Simulation summary

We ran r²SCAN on AlCo$_{4}$Y [Cmmm] and found that its magnetic moment per atom is 0.00 μ_B/atom. As measured, AlCo4Y (alloy, P6/mmm) has a saturation moment per atom of 0.7 μB (4 K, magnetisation to 9 T). When Zn7PdSb16F64 [C2/m] is calculated with rev-vdW-DF2, the magnetic moment per atom is 0.00 μ_B/atom. We ran r2SCAN+rVV10 on Ba$_{3}$Ge$_{4}$ [Immm] and found that its magnetic moment per atom is 0.00 μ_B/atom. We ran r²SCAN on oP10-chromium tetraboride and found that its magnetic moment per atom is 0.00 μ_B/atom. We ran r2SCAN+rVV10 on BiSb$_{2}$SrTh$_{2}$ [P-3m1] and found that its magnetic moment per atom is 0.00 μ_B/atom. We ran r²SCAN on Co3GeSi2 [P21] and found that its magnetic moment per atom is 0.00 μ_B/atom. We ran r²SCAN on Rb2Mg2SbAs [P4mm] and found that its magnetic moment per atom is 0.00 μ_B/atom. We ran r²SCAN on MgN$_{2}$V [P2/c] and found that its magnetic moment per atom is 0.00 μ_B/atom.